Calculated properties

Experiment gives CdS (P63mc) a bulk modulus of 59 GPa. We ran DFT-PBE on B1 CdS and found that its B_0 is 72 GPa.
We ran DFT-PBEsol on SnSi2Ge3 in I-4m2 (+3% biaxial strain in the (001) plane, other dimensions held) and found that its average nearest-neighbour interatomic distance is 2.502 angstrom, its minimum distance from Ge to its nearest neighbors is 2.473 angstrom and its distance from germanium to the furthest atom in its first coordination sphere is 2.636 angstrom.
When NaNCO in #160 (ε_[0001] = +2.4%, uniaxial) is calculated with DFT (r2SCAN), the E_strain is 2.114 meV/atom and the σ (uniaxial, tension positive) is 2.051 GPa.
When LiCrAsCl in P3m1 is calculated with DFT-PBE, the E_form is -0.69 eV atom⁻¹.
We ran DFT-PBEsol on MgSnN2 in #156 (under an applied pressure of 16 GPa) and found that its ΔV/V_0 is -9.879 %.
When CsCaI2Br in #47 (under biaxial strain of +2% in the (001) plane, other dimensions fixed) is calculated with DFT (LDA), the E_strain is 5.410 meV/atom and the mean biaxial stress (tension positive) is 1.119 GPa.
When a 2D sheet of GeP is calculated with DFT-PBEsol, the hole effective mass (harmonic mean over directions) is 0.411 m₀.
We ran DFT-PBE on Na3VO4 in #121 (same cell size and shape as Ag3VO4) and found that its calculated band gap E_g is 3.94 eV.
In the lab, Li6NBr3 (Fm-3m) at ambient pressure shows a volume of 17.59 Å³/atom (diffraction). We ran SevenNet-0 (machine-learned potential) on Li6NBr3 in #225 (under an applied pressure of 8 GPa) and found that its average volume per atom is 15.0 A^3/atom.
Experiment gives SrS (Fm-3m) a zone-centre TO phonon of 194 cm⁻¹ (NaCl type). When rock-salt SrS in Fm-3m is calculated with PBEsol+D3(BJ) (remark: without LO-TO splitting), the top zone-centre optical mode is 200 cm⁻¹.
As measured, In0.5Ga0.5P (alloy, F-43m) has a highest zone-centre phonon of 372 cm⁻¹ (infrared transmission). When CuPt-type In0.5Ga0.5P is calculated with GFN1-xTB (tight binding) (remark: without LO-TO splitting), the top zone-centre optical mode is 343 cm⁻¹.
We ran DFT-PBEsol on VNbSe4 in Cmmm (-1% biaxial strain in the (001) plane) and found that its magnetization M is 0.08 Bohr magnetons per atom.